Simulation summary

Task: estimate the DFT (r2SCAN) result for K2TeCl4Br2 (I4/mmm).
Answer: harmonic average of the effective mass of holes over crystal directions 1.324 m_0

Q: What does WC give for LiHfRhGe (F-43m) (remark: doubtful)?
A: The harmonic average of the effective mass of holes over crystal directions is 0.633 m_0.

Task: estimate the DFT (PBEsol) result for SnSiGeO6 (P1) (remark: doubtful).
Answer: harmonic average of the effective mass of holes over crystal directions 3.977 m_0

Task: estimate the DFT (r2SCAN) result for GaSiP (R3m).
Answer: harmonic average of the effective mass of holes over crystal directions 0.271 m_0, Voigt–Reuss–Hill shear modulus 60.96 GPa, E_VRH 148.9 GPa, elastic stiffness coefficient c11 176.3 GPa and elastic stiffness coefficient c12 52.11 GPa

Task: estimate the DFT (PBEsol) result for Zn2Hf2GeO8 (C2/m) (remark: doubtful).
Answer: harmonic average of the effective mass of holes over crystal directions 1.952 m_0

Q: What does TASK give for Nb3VO10 (Pm)?
A: The harmonic average of the effective mass of holes over crystal directions is 2.157 m_0.

Task: estimate the r2SCAN+rVV10 result for ZnBi2Se4 (R3m).
Answer: harmonic average of the effective mass of holes over crystal directions 1.149 m_0

Task: estimate the DFT (PBEsol) result for Ba2Al2O5 (P4/mmm) (at 10 GPa) (remark: doubtful).
Answer: harmonic average of the effective mass of holes over crystal directions 0.928 m_0

Task: estimate the PBEsol+D3 result for rubidium dibromoiodide (R-3m).
Answer: harmonic average of the effective mass of holes over crystal directions 1.615 m_0

Task: estimate the hybrid DFT (HSE06) result for Na2ThSb2 (P-3m1) (+0.75% shear strain between [1-100] and [11-20]) (remark: doubtful).
Answer: harmonic average of the effective mass of holes over crystal directions 0.324 m_0

Task: estimate the vdW-DF-cx result for ScOCl (Pmmn) (remark: doubtful).
Answer: harmonic average of the effective mass of holes over crystal directions 0.919 m_0

Q: What does DFT (r2SCAN) give for CoAsO4 (P2/m)?
A: The harmonic average of the effective mass of holes over crystal directions is 3.959 m_0.

Q: What does DFT (PBEsol) give for LuBiK2F8 (P4/mmm)?
A: The harmonic average of the effective mass of holes over crystal directions is 2.563 m_0.

Task: estimate the rev-vdW-DF2 result for Y2CBrCl (Cm) (Cm order) (remark: doubtful).
Answer: harmonic average of the effective mass of holes over crystal directions 1.037 m_0

Task: estimate the GLLB-SC result for PbHgS2 (P21/m).
Answer: harmonic average of the effective mass of holes over crystal directions 0.891 m_0

Q: What does PBEsol+D3(BJ) give for CsIO3 (R3m) (-2.4% biaxial strain in the (0001) plane)?
A: The harmonic average of the effective mass of holes over crystal directions is 0.542 m_0, the E_strain is 5.771 meV per atom and the average in-plane stress (tensile positive) is -1.993 GPa.

Task: estimate the DFT (PBEsol) result for K2NaGeOF5 (I4mm) (+1.5% biaxial strain in the (110) plane).
Answer: harmonic average of the effective mass of holes over crystal directions 2.640 m_0, E_strain 1.043 meV per atom and average in-plane stress (tensile positive) 1.204 GPa

Q: What does PBEsol+D3 give for LiCdI3 (C2/m) (remark: doubtful)?
A: The harmonic average of the effective mass of holes over crystal directions is 0.814 m_0.

Task: estimate the DFT (r2SCAN) result for Bi12HfO20 (I23) (+3.6% biaxial strain in the (001) plane, other dimensions held).
Answer: harmonic average of the effective mass of holes over crystal directions 1.485 m_0, E_strain 16.57 meV per atom and average in-plane stress (tensile positive) 4.397 GPa

Q: What does DFT (r2SCAN) give for tetragonal zinc phosphide (at 5 GPa)?
A: The harmonic average of the effective mass of holes over crystal directions is 0.241 m_0.

Q: What does HISS+SOC give for C10H12Sb2O4 (P-1) (remark: doubtful)?
A: The harmonic average of the effective mass of holes over crystal directions is 3.013 m_0.

In the lab, WSe2 (1H monolayer, P63/mmc) shows a hole mass of 0.4 m_e (monolayer, doped, scanning SET compressibility).
Task: estimate the r2SCAN+rVV10 result for tungsten diselenide (P-6m2).
Answer: harmonic average of the effective mass of holes over crystal directions 0.935 m_0

Task: estimate the r2SCAN+rVV10 result for In2Ga2P3As (Pm) (+1.5% biaxial strain in the (001) plane, other dimensions held).
Answer: harmonic average of the effective mass of holes over crystal directions 0.157 m_0, E_strain 5.501 meV per atom and average in-plane stress (tensile positive) 2.474 GPa

Q: What does hybrid DFT (HSE06) give for AuGaTe2 (I-42d) (remark: doubtful: the gap is so narrow that the bands may be inverted)?
A: The harmonic average of the effective mass of holes over crystal directions is 0.062 m_0.

Q: What does DFT (PBEsol) give for La2YIn3S6 (C2/m) (+2.25% biaxial strain in the (010) plane, other dimensions held)?
A: The harmonic average of the effective mass of holes over crystal directions is 0.351 m_0, the E_strain is 8.163 meV per atom and the average in-plane stress (tensile positive) is 2.162 GPa.

Q: What does rVV10 give for C2H2BClF3N (P-1) (at 0.5 GPa) (remark: doubtful)?
A: The harmonic average of the effective mass of holes over crystal directions is 4.021 m_0.

Q: What does optB88-vdW give for TlGaF6 (R-3) (+1.5% biaxial strain in the (0001) plane)?
A: The harmonic average of the effective mass of holes over crystal directions is 3.266 m_0.

Q: What does r2SCAN+rVV10 give for Mg2AgAlTe4 (I-42m) (-1.5% biaxial strain in the (100) plane)?
A: The harmonic average of the effective mass of holes over crystal directions is 0.468 m_0, the E_strain is 1.999 meV per atom and the average in-plane stress (tensile positive) is -0.671 GPa.

Q: What does rSCAN give for KMgBiCl6 (P312) (at 3 GPa)?
A: The harmonic average of the effective mass of holes over crystal directions is 2.482 m_0.

Task: estimate the TASK result for ordered Ga0.2Al0.8As0.2Sb0.8 (Imm2) (at 4 GPa).
Answer: harmonic average of the effective mass of holes over crystal directions 0.232 m_0

Task: estimate the DFT (r2SCAN) result for LiSeO2F (P2_1/m).
Answer: harmonic average of the effective mass of holes over crystal directions 3.316 m_0

Task: estimate the rVV10 result for C26H10N4Se4 (P-1) (remark: doubtful: the gap is so narrow that the bands may be inverted).
Answer: harmonic average of the effective mass of holes over crystal directions 1.689 m_0